Sr2HfMnO6 (space group P4/mmm), -3% uniaxial strain along [001], other dimensions held / DFT (PBE) (remark: not the ground state) / highest spin magnetic moment among all atomic sites: 2.701 μ_B / σ (uniaxial, tension positive): -11.63 GPa
YPb3 (space group Pm-3m) / RPBE (remark: doubtful) / density of states within about 0.2 eV of the Fermi energy: 0.592 states/eV per atom / ⟨v_F⟩: 5.648 10⁵ m/s
delafossite AgTaN₂, biaxially strained by +1% in the (112̄0) plane, cell otherwise fixed / DFT (r2SCAN) / average distance from each atom to its closest neighbor: 2.110 angstrom / shortest Ag–neighbor distance in the first coordination shell: 2.126 angstrom / longest Ag–X distance (X = first-shell neighbor): 2.126 angstrom
PdNiGeSi (space group P4mm), biaxially strained by +1.6% in the (100) plane, cell otherwise fixed / RPBE / theoretical bandgap energy: 0.00 eV
nickel orthosilicate spinel, ferromagnetic order / B3LYP / theoretical bandgap energy: 4.36 eV
CdZnAsF (space group P-6m2), at 6 GPa / DFT (PBEsol) / D_calc: 5.844 g/cm^3 / average distance from each atom to its closest neighbor: 2.357 angstrom / average Cd-site bond length (5 nearest neighbors): 2.449 angstrom
LiBiSCl2 (space group Cmcm) / hybrid DFT (HSE06) / theoretical direct band gap: 3.234 eV
Al₇P₃As₄ (space group C2), biaxially strained by +2% in the (001) plane, cell otherwise fixed / DFT (PBE) / average distance from each atom to its closest neighbor: 2.444 angstrom / shortest As–neighbor distance in the first coordination shell: 2.496 angstrom / longest As–X distance (X = first-shell neighbor): 2.519 angstrom
GeSi₇ (space group R3), +0.8% equibiaxial strain in (0001) / DFT (PBEsol) (remark: doubtful) / density of states within about 0.2 eV of the Fermi energy: 0.118 states/eV per atom
Mo₆Cu₇ (space group R3̄m) / EAM (force field) / frequency of the lowest Γ-point optical mode (negative values denote imaginary frequencies): 73.16 cm^-1
In₂TeS (space group Fmmm), +0.8% equibiaxial strain in (001) / PET-MAD-S 1.6 (machine-learned potential) / volume per atom: 30.2 Å³ per atom
rubidium graphite (space group P6/mmm), +2% uniaxial strain parallel to [0001] / DFT (PBE) / volume per atom: 13.9 Å³ per atom
MnNi₃B₂C₂ (space group P6̄m2) / DFT (PBEsol) / net magnetization: 0.12 μB/atom
SiGe (space group Iba2), biaxially strained by +3.6% in the (001) plane, cell otherwise fixed / DFT (PBEsol) / average distance from each atom to its closest neighbor: 2.418 angstrom / shortest Si–neighbor distance in the first coordination shell: 2.418 angstrom / longest Si–X distance (X = first-shell neighbor): 2.497 angstrom
In₂GaAl₃P₆ (space group Cm), +2% uniaxial strain parallel to [010] / DFT (PBEsol) / volume per atom: 22.1 Å³ per atom
Li₂NbSe₂ (space group Fmm2) / DFT (PBEsol) / density of states within about 0.4 eV of the Fermi energy: 0.616 states/eV per atom / energy relative to the P4̄m2 ordering with 67% unlike pairs: -86.52 meV atom⁻¹
niobium arsenide (space group P6₃/mmc) / CHGNet 0.3.0 (machine-learned potential) / volume per atom: 18.1 Å³ per atom [experimental value: NbAs (I41md): volume 17.39 Å³/atom (diffraction)]
InAlN₂ (space group Pmc2₁), +0.8% equibiaxial strain in (001) / PET-OMat-S (machine-learned potential) / frequency of the lowest Γ-point optical mode (negative values denote imaginary frequencies): 96.47 cm^-1
Ti4VCN4 (space group R3m), +0.75% biaxial strain in the (0001) plane / DFT (PBE) / lattice strain perpendicular to the (0001) planes: -0.491 %
stannite copper cadmium tin sulfide / PBEsol+D3(BJ) (remark: doubtful: it includes the strain energy of another functional's geometry) / formation energy: -0.47 eV per atom
Ca₂TiSiO₆ (space group P4/mmm), ordering with P4/mmm symmetry, 67% of pairs unlike / DFT (LDA) / theoretical bandgap energy: 2.18 eV
CuAu-type NiPt / DFT (PBEsol) / D_calc: 16.43 g/cm^3 / average distance from each atom to its closest neighbor: 2.604 angstrom / cell length a: 2.678 angstrom / c lattice constant: 3.575 angstrom / average Pt-site bond length (12 nearest neighbors): 2.629 angstrom
LuAlN2 (space group P4/mmm), on the lattice of ScAlN2 / DFT (PBEsol) / average distance from each atom to its closest neighbor: 2.147 angstrom / average Lu-site bond length (6 nearest neighbors): 2.151 angstrom
Li3Ni3AgO8 (space group R-3m), at 5 GPa / DFT (PBEsol) / net magnetization: 0.18 μB/atom